First-principles data

Q: What does r²SCAN+D3(BJ) give for the zinc copper oxide Zn₃CuO₄ in Pm3̄m, #221?
A: The theoretical density is 7.095 g/cc, the average nearest-neighbor distance is 2.116 Å, the lattice parameter a is 4.231 Å, the average nearest-neighbor distance around Zn (CN = 6) is 2.116 Å and the average nearest-neighbor distance around Cu (CN = 6) is 2.116 Å.

Task: estimate the r2SCAN result for Ca₃PBrI₂ in Pm, #6.
Answer: theoretical density 2.957 g/cc, average nearest-neighbor distance 2.897 Å, lattice parameter a 6.003 Å, b-axis length 5.050 Å, unit-cell edge length c 8.983 Å and angle β between the conventional lattice vectors a and c 90.01 degrees

Q: What does r2SCAN give for PbFCl-type LaSeF in P4/nmm, #129?
A: The theoretical density is 6.350 g/cc, the average nearest-neighbor distance is 2.763 Å, the lattice parameter a is 4.157 Å, the unit-cell edge length c is 7.168 Å and the avg. NN distance at the La site (4 neighbors) is 2.602 Å.
In the lab, it shows a = 4.138, c = 7.152 Å (X-ray diffraction).

Q: What does HSE06 give for the mercury bismuth fluoride HgBi₂F₈ in C2/m, #12?
A: The theoretical density is 7.016 g/cc, the average nearest-neighbor distance is 2.180 Å, the lattice parameter a is 10.68 Å, the b-axis length is 7.482 Å, the unit-cell edge length c is 4.886 Å and the angle β between the conventional lattice vectors a and c is 110.9 degrees.

Task: estimate the HSE06+D3 result for NaGaP₂Se₃S₃ in P1, #1.
Answer: theoretical density 3.502 g/cc, average nearest-neighbor distance 2.205 Å, lattice parameter a 6.246 Å, b-axis length 6.280 Å, unit-cell edge length c 7.026 Å and avg. NN distance at the Ga site (6 neighbors) 2.565 Å

Q: What does r2SCAN give for ordered Cs₀.₅Na₀.₅InO in Cm, #8?
A: The theoretical density is 4.562 g/cc, the average nearest-neighbor distance is 2.369 Å, the lattice parameter a is 12.28 Å, the b-axis length is 3.456 Å, the unit-cell edge length c is 7.340 Å and the angle β between the conventional lattice vectors a and c is 102.6 degrees.

Q: What does r²SCAN+D3(BJ) give for ordered BiSbSTe₁.₅Se₀.₅ in Cm, #8?
A: The theoretical density is 6.582 g/cc, the average nearest-neighbor distance is 2.808 Å, the lattice parameter a is 20.02 Å, the b-axis length is 4.182 Å, the unit-cell edge length c is 7.212 Å and the angle β between the conventional lattice vectors a and c is 97.07 degrees.

Task: estimate the r2SCAN result for ordered Hg₀.₅Zn₀.₅O in C222, #21.
Answer: theoretical density 8.614 g/cc, average nearest-neighbor distance 2.040 Å, lattice parameter a 5.046 Å, b-axis length 13.86 Å, unit-cell edge length c 4.927 Å and avg. NN distance at the Hg site (4 neighbors) 2.272 Å

Task: estimate the r2SCAN result for the titanium aluminum oxide TiAlO₃ in R3̄, #148.
Answer: theoretical density 4.287 g/cc, average nearest-neighbor distance 1.886 Å, lattice parameter a 4.895 Å, unit-cell edge length c 13.76 Å and avg. NN distance at the Al site (6 neighbors) 1.916 Å

Q: What does r2SCAN give for the hafnium nickel phosphide HfNi₂P₂ in I4/mmm, #139?
A: The theoretical density is 9.360 g/cc, the average nearest-neighbor distance is 2.337 Å, the lattice parameter a is 3.673 Å, the unit-cell edge length c is 9.408 Å and the avg. NN distance at the Hf site (16 neighbors) is 2.904 Å.

Task: estimate the r2SCAN result for intermetallic Mg₂Ga in P6̄2m, #189.
Answer: theoretical density 3.317 g/cc, average nearest-neighbor distance 2.830 Å, lattice parameter a 7.693 Å, unit-cell edge length c 3.467 Å and avg. NN distance at the Ga site (9 neighbors) 2.876 Å
Experiment gives Mg2Ga (P-62c) a density of 3.25 g/cm³ (single crystal, X-ray density).

Q: What does HSE06 give for K2ZnSiTe4 in I-42m?
A: The theoretical density is 4.356 g/cc, the average nearest-neighbor distance is 2.792 Å, the lattice parameter a is 8.638 Å, the unit-cell edge length c is 6.968 Å and the average nearest-neighbor distance around K (CN = 10) is 3.646 Å.

Task: estimate the HSE06 result for the magnesium aluminum tin arsenide MgAl₂SnAs₄ in I4̄2m, #121.
Answer: theoretical density 4.104 g/cc, average nearest-neighbor distance 2.508 Å, lattice parameter a 5.858 Å, unit-cell edge length c 11.71 Å and average nearest-neighbor distance around Al (CN = 4) 2.479 Å

Q: What does r2SCAN give for intermetallic ZrAu₂ in I4/mmm, #139?
A: The theoretical density is 14.33 g/cc, the average nearest-neighbor distance is 2.912 Å, the lattice parameter a is 3.577 Å, the unit-cell edge length c is 8.788 Å and the avg. NN distance at the Zr site (12 neighbors) is 3.035 Å.
When ZrAu2 (I4/mmm) is measured, a = 3.544, c = 8.732 Å (MoSi2 type).

Q: What does r2SCAN give for the strontium copper hafnium selenide Sr₂Cu₂HfSe₅ in C2/m, #12?
A: The theoretical density is 6.213 g/cc, the average nearest-neighbor distance is 2.569 Å, the lattice parameter a is 13.55 Å, the b-axis length is 4.031 Å, the unit-cell edge length c is 9.557 Å and the angle β between the conventional lattice vectors a and c is 116.2 degrees.

Q: What does r2SCAN give for ordered Si₁.₅Ge₀.₅N₂O in P1, #1?
A: The theoretical density is 3.480 g/cc, the average nearest-neighbor distance is 1.688 Å, the lattice parameter a is 5.183 Å, the b-axis length is 5.378 Å, the unit-cell edge length c is 5.638 Å and the average nearest-neighbor distance around Ge (CN = 4) is 1.811 Å.

Task: estimate the r2SCAN result for Ta2CO in P4/mmm.
Answer: theoretical density 14.70 g/cc, average nearest-neighbor distance 2.214 Å, lattice parameter a 3.154 Å, unit-cell edge length c 4.427 Å and avg. NN distance at the Ta site (6 neighbors) 2.225 Å

Q: What does r2SCAN give for In₂Ga₄P₃Bi₃ in P3m1, #156?
A: The theoretical density is 6.123 g/cc, the average nearest-neighbor distance is 2.532 Å, the lattice parameter a is 4.259 Å, the unit-cell edge length c is 21.21 Å and the avg. NN distance at the Bi site (4 neighbors) is 2.739 Å.

Q: What does r²SCAN+rVV10 give for Sr2ZnI6 in C2/m?
A: The theoretical density is 5.056 g/cc, the average nearest-neighbor distance is 3.006 Å, the lattice parameter a is 14.19 Å, the b-axis length is 4.565 Å, the unit-cell edge length c is 10.18 Å and the angle β between the conventional lattice vectors a and c is 93.64 degrees.

Task: estimate the r2SCAN result for intermetallic MgTiIrIn in F4̄3m, #216.
Answer: theoretical density 9.493 g/cc, average nearest-neighbor distance 2.782 Å, lattice parameter a 6.426 Å and avg. NN distance at the In site (8 neighbors) 2.782 Å

Task: estimate the r2SCAN result for ordered Ba₂CdSb₁.₅P₀.₅ in Cm, #8.
Answer: theoretical density 5.328 g/cc, average nearest-neighbor distance 3.037 Å, lattice parameter a 15.69 Å, b-axis length 7.018 Å, unit-cell edge length c 7.375 Å and angle β between the conventional lattice vectors a and c 116.1 degrees

Task: estimate the r2SCAN result for the strontium palladium tin silicide SrPdSn₂Si in I4mm, #107.
Answer: theoretical density 6.503 g/cc, average nearest-neighbor distance 2.709 Å, lattice parameter a 4.647 Å, unit-cell edge length c 10.87 Å and average distance from the Pd site to its first coordination shell 2.354 Å

Q: What does PBEsol give for the magnesium ruthenium tin oxide MgRuSn₂O₆ in C2/m, #12?
A: The theoretical density is 6.604 g/cc, the average nearest-neighbor distance is 2.023 Å, the lattice parameter a is 9.478 Å, the b-axis length is 5.418 Å, the unit-cell edge length c is 5.306 Å and the angle β between the conventional lattice vectors a and c is 122.1 degrees.

Task: estimate the r2SCAN result for Cd3HgSTe3 in R3m.
Answer: theoretical density 6.047 g/cc, average nearest-neighbor distance 2.728 Å, lattice parameter a 4.523 Å, unit-cell edge length c 44.30 Å and avg. NN distance at the Hg site (4 neighbors) 2.816 Å

Task: estimate the r2SCAN result for intermetallic RuAl₅ in P3̄m1, #164.
Answer: theoretical density 4.247 g/cc, average nearest-neighbor distance 2.689 Å, lattice parameter a 2.848 Å, unit-cell edge length c 13.14 Å and avg. NN distance at the Ru site (6 neighbors) 2.539 Å

Q: What does r2SCAN give for intermetallic Mg₂AuIn in P4/mmm, #123?
A: The theoretical density is 7.633 g/cc, the average nearest-neighbor distance is 2.968 Å, the lattice parameter a is 4.499 Å, the unit-cell edge length c is 3.874 Å and the avg. NN distance at the In site (8 neighbors) is 2.968 Å.

Task: estimate the r2SCAN result for intermetallic TiZrCu in I4mm, #107.
Answer: theoretical density 6.517 g/cc, average nearest-neighbor distance 2.723 Å, lattice parameter a 3.077 Å, unit-cell edge length c 10.91 Å and avg. NN distance at the Zr site (10 neighbors) 2.978 Å

Q: What does r2SCAN give for ordered MgSe₀.₄Te₀.₆ in I4̄m2, #119?
A: The theoretical density is 3.596 g/cc, the average nearest-neighbor distance is 2.693 Å, the lattice parameter a is 4.444 Å, the unit-cell edge length c is 30.98 Å and the avg. NN distance at the Mg site (4 neighbors) is 2.711 Å.

Task: estimate the r2SCAN result for BaAu2O2 in I41/amd.
Answer: theoretical density 9.773 g/cc, average nearest-neighbor distance 2.148 Å, lattice parameter a 6.005 Å, unit-cell edge length c 10.62 Å and avg. NN distance at the Au site (2 neighbors) 2.032 Å

Task: estimate the r²SCAN+rVV10 result for PtSSe in Pmn2₁, #31.
Answer: theoretical density 8.211 g/cc, average nearest-neighbor distance 2.427 Å, lattice parameter a 3.620 Å, b-axis length 6.270 Å, unit-cell edge length c 10.91 Å and avg. NN distance at the Pt site (6 neighbors) 2.450 Å

Q: What does r²SCAN+rVV10 give for CaTlSeCl in R3m?
A: The theoretical density is 5.093 g/cc, the average nearest-neighbor distance is 2.895 Å, the lattice parameter a is 4.151 Å, the unit-cell edge length c is 23.52 Å and the avg. NN distance at the Cl site (3 neighbors) is 2.812 Å.

Q: What does r2SCAN give for Hf3Sb in Pm-3n?
A: The theoretical density is 12.76 g/cc, the average nearest-neighbor distance is 2.858 Å, the lattice parameter a is 5.551 Å and the avg. NN distance at the Hf site (14 neighbors) is 3.226 Å.
When Hf3Sb (Fe3P type, I-4) is measured, the density is 12.37 g/cm³ (X-ray density, X-ray powder diffraction).